CuCo2MnN (space group #123) / DFT (r2SCAN) / V/N: 10.8 A^3/atom
HfSeTe (space group P3m1), +2% biaxial strain in the (0001) plane / SCAN+rVV10 / V/N: 28.6 A^3/atom
SnGe4 (space group #160), at 3 GPa / BLYP / V/N: 26.7 A^3/atom
Rh2CuTi3 (space group #123) / BEEF-vdW / V/N: 15.0 A^3/atom
MoNa3O3F3 (space group #146) / PET-OMat-S (machine-learned potential) / V/N: 13.9 A^3/atom [measured: volume = 13.31 Å³/atom (diffraction)]
AlBiO3 (space group #8) / DFT (r2SCAN) / V/N: 11.9 A^3/atom
GeHfO4 (space group #65) / PET-OMAD-S+D3(BJ) (machine-learned potential) / V/N: 10.8 A^3/atom [measured: GeHfO4 (I41/a): volume = 10.34 Å³/atom (diffraction)]
Sn3Ba2O8 (space group #12), (001) plane strained biaxially by -0.75% / hybrid DFT (HSE06) / V/N: 16.0 A^3/atom